HSE06 run on CrNa3H6 (C2/m, monoclinic) finished: volume = 11.3 Å³ per atom
SOGGA run on AlTaK2O6 (Fm-3m, cubic), -3% strain applied along the [001] axis finished: calculated band gap = 0.00 eV
r2SCAN run on Na2FeC5N6H4O3 (Pnnm, orthorhombic), -3% (001) biaxial strain finished: volume = 12.9 Å³ per atom [experiment: unstrained Na2FeC5N6H4O3 (Pnnm): volume 13.47 Å³/atom (100 K, diffraction)]
PET-OMat-S (machine-learned potential) run on NiPd2Co5 (R3m, rhombohedral) finished: volume = 12.2 Å³ per atom
r2SCAN run on Mg3Au4Co (I4/mmm, tetragonal) finished: volume = 16.5 Å³ per atom
HSE06 run on Ca2Pd2TeSeO12 (C2) finished: calculated smallest direct gap = 3.624 eV, hole mass (harmonic mean over directions) = 3.387 m_e
LDA run on Au2KPO4 (I-42m, tetragonal) finished: calculated band gap = 0.00 eV
SCAN+rVV10 run on ordered Zn0.75Cd0.25SnAs1.5Sb0.5 (P1, triclinic) (remark: doubtful: it includes the strain energy of another functional's geometry) finished: energy of formation = -0.11 eV per atom
HSE06 run on Al4SnRhSc (P4/mmm, tetragonal), constrained to the ScRhGaAl4 lattice finished: calculated band gap = 0.00 eV
PBEsol run on PtSrTeO6 (P312, trigonal) (remark: without LO-TO splitting) finished: top optical phonon = 659 cm⁻¹
r²SCAN+D4 run on GaSe (Fm-3m, cubic) finished: volume = 20.2 Å³ per atom [experiment: GaSe (P63/mmc): volume 24.13 Å³/atom (diffraction)]
r²SCAN-L run on GaCu2Mn (Fm-3m, cubic), Fm-3m starting geometry finished: density of states within about 0.2 eV of the Fermi level = 0.318 states/eV per atom, mean Fermi velocity = 7.875 10⁵ m/s, spin polarisation near the Fermi level = -2.97 %, largest spin moment on one atom = 3.674 μB